Simulation summary

[DFT (PBEsol)] orthorhombic tridymite (SiO2) (C2221), -1% biaxial strain in the (001) plane: a = 4.951 angstrom, cell length b = 8.786 angstrom, lattice constant c = 8.321 angstrom, volumetric mass density = 2.205 g/cm3, average nearest-neighbor distance = 1.615 angstrom, minimum first-shell coordination distance d_min of O = 1.610 angstrom [experiment: SiO2 (C2221): a = 5.034, b = 8.755, c = 8.212 Å (diffraction, on the paper's own axes); unstrained SiO2 (α-tridymite, C2221): density 2.26 g/cm³]
[DFT (PBE)] Na2Ti2Sb2O (I4/mmm), +1.2% biaxial strain in the (110) plane: a = 4.154 angstrom, lattice constant c = 17.06 angstrom, volumetric mass density = 4.528 g/cm3, average nearest-neighbor distance = 2.608 angstrom, minimum first-shell coordination distance d_min of Sb = 2.910 angstrom, longest Sb–X distance (X = first-shell neighbor) = 3.601 angstrom [experiment: unstrained Na2Ti2Sb2O (I4/mmm): a = 4.144, c = 16.561 Å]
[DFT (PBE)] orthorhombic Cs₂Ge₂Br₃I₃ (Pmmm, #47), at p = 1.5 GPa: a = 5.502 angstrom, cell length b = 5.743 angstrom, lattice constant c = 11.76 angstrom, volumetric mass density = 4.608 g/cm3, average nearest-neighbor distance = 3.048 angstrom, minimum first-shell coordination distance d_min of Br = 2.751 angstrom
[DFT (PBE)] Sc2PbSnO6 (R3): a = 5.596 angstrom, lattice constant c = 14.90 angstrom, volumetric mass density = 6.310 g/cm3, average nearest-neighbor distance = 2.118 angstrom
[DFT (PBEsol)] wurtzite GeC (P63mc), at 1.5 GPa: a = 3.209 angstrom, lattice constant c = 5.281 angstrom, volumetric mass density = 5.969 g/cm3, average nearest-neighbor distance = 1.967 angstrom, minimum first-shell coordination distance d_min of C = 1.967 angstrom, longest C–X distance (X = first-shell neighbor) = 1.979 angstrom
[PBE+D3(BJ)] monoclinic NiSbTe₄ (P2/m, #10): a = 5.258 angstrom, cell length b = 3.994 angstrom, lattice constant c = 7.406 angstrom, volumetric mass density = 7.382 g/cm3, average nearest-neighbor distance = 2.697 angstrom, ∠(a, c) of the conventional cell = 92.51 °
[PBE+U] rhombohedral Cu₂SbFe₃O₈ (R3̄m, #166): a = 6.087 angstrom, lattice constant c = 15.27 angstrom
[DFT (r2SCAN)] thortveitite-type Cd₂V₂O₇, biaxially strained by -3.6% in the (001) plane: a = 6.805 angstrom, cell length b = 8.737 angstrom, lattice constant c = 5.196 angstrom, volumetric mass density = 4.808 g/cm3, average nearest-neighbor distance = 1.805 angstrom, minimum first-shell coordination distance d_min of O = 1.704 angstrom [experiment: Cd2V2O7 (C2/m): a = 7.088, b = 9.091, c = 4.963 Å (on the paper's own axes)]
[PBE+U] cubic Gd₁₂Mn₆Sn (Im3̄, #204): a = 9.938 angstrom
[DFT (PBEsol)] triclinic CaZrC₄ (P1̄, #2), biaxially strained by +3.6% in the (001) plane: a = 3.642 angstrom, cell length b = 4.056 angstrom, lattice constant c = 6.214 angstrom, volumetric mass density = 3.800 g/cm3, average nearest-neighbor distance = 1.666 angstrom, minimum first-shell coordination distance d_min of Zr = 2.284 angstrom
[DFT (PBEsol)] monoclinic IrNi₇Si₈ (Cm, #8), biaxially strained by +3% in the (001) plane: a = 10.67 angstrom, cell length b = 6.853 angstrom, lattice constant c = 5.473 angstrom, volumetric mass density = 6.871 g/cm3, average nearest-neighbor distance = 2.302 angstrom, minimum first-shell coordination distance d_min of Ir = 2.362 angstrom
[PBE+D3(BJ)] orthorhombic AlB₂N₃ (Amm2, #38), at p = 4 GPa: a = 6.133 angstrom, cell length b = 2.683 angstrom, lattice constant c = 14.39 angstrom, volumetric mass density = 2.541 g/cm3, average nearest-neighbor distance = 1.540 angstrom, minimum first-shell coordination distance d_min of N = 1.354 angstrom
[DFT (PBEsol)] orthorhombic ordered PdIn₀.₅Al₁.₅ (Fmm2, #42): a = 5.390 angstrom, cell length b = 8.887 angstrom, lattice constant c = 8.475 angstrom, volumetric mass density = 6.685 g/cm3, average nearest-neighbor distance = 2.632 angstrom, minimum first-shell coordination distance d_min of Pd = 2.596 angstrom
[DFT (PBE)] tetragonal NaCuO (I4/mmm, #139), biaxially strained by -1.2% in the (001) plane: a = 8.783 angstrom, lattice constant c = 4.791 angstrom, volumetric mass density = 3.685 g/cm3, average nearest-neighbor distance = 2.015 angstrom, minimum first-shell coordination distance d_min of Na = 2.365 angstrom, longest Na–X distance (X = first-shell neighbor) = 2.408 angstrom [experiment: unstrained NaCuO (I4/mmm): a = 8.861, c = 4.666 Å (diffraction)]
[DFT (PBE)] hexagonal Nb₃AlC₂ (P6₃/mmc, #194): a = 3.123 angstrom, lattice constant c = 19.19 angstrom, volumetric mass density = 6.755 g/cm3, average nearest-neighbor distance = 2.306 angstrom
[DFT (PBEsol)] orthorhombic Ni₅AuZn₆ (Pmmm, #47), under uniaxial strain of +0.5% in the [100] direction: a = 3.400 angstrom, cell length b = 5.341 angstrom, lattice constant c = 8.016 angstrom, volumetric mass density = 10.07 g/cm3, average nearest-neighbor distance = 2.512 angstrom, minimum first-shell coordination distance d_min of Zn = 2.482 angstrom